First-principles data

1. full-Heusler ZrCo2Ga (Fm-3m), -2% biaxial strain in the (001) plane: rMS-RPBEl magnetic moment 0.25 μB per atom
2. K1 Rb1 Se1 Zn1 (F-43m, #216): AM05+U bulk modulus 15 GPa
3. ordered TaCoSi0.5Ge0.5 (Pm, #6), keeping the Ta2Pt2SiGe lattice: HISS density of states within about 0.2 eV of the Fermi level 0.494 states/eV per atom
4. Al3 Ca3 O14 Sn2 V1 (P321, #150): rSCAN theoretical band gap 2.05 eV
5. RhBiSe (P213), +2% biaxial strain in the (111) plane: SevenNet-l3i5 (machine-learned potential) volume 22.1 Å³ per atom
6. Mo3 Nb1 Se6 Te2 (P3m1, #156): OFR2 theoretical band gap 0.00 eV
7. C18H14O2Se2 (P-1, #2), keeping the C18H14O2S2 lattice: LDA hole mass (harmonic mean over directions) 1.692 m_e
8. Ag1 Cu3 (C2/m, #12): r2SCAN density of states within about 0.2 eV of the Fermi level 0.280 states/eV per atom, mean Fermi velocity 10.69 10⁵ m/s
9. B7 N1 P6 (I-4m2, #119): HSE06 theoretical smallest direct gap 1.350 eV
10. Co3Pt2Al3 (R-3m): r²SCAN+rVV10 density of states within about 0.2 eV of the Fermi level 0.489 states/eV per atom, spin polarisation near the Fermi level -42.90 %, largest spin moment on one atom 1.938 μB
11. SnHgZn2S4 (I-42m), -3% biaxial strain in the (001) plane, other dimensions held: WC theoretical band gap 1.07 eV
12. C4H8I4Sn (P-421c, #114), (110) in-plane biaxial strain of +0.5%: optPBE-vdW volume 19.7 Å³ per atom; vs experiment: unstrained C4H8I4Sn (P-421c): volume = 19.25 Å³/atom (298 K, diffraction)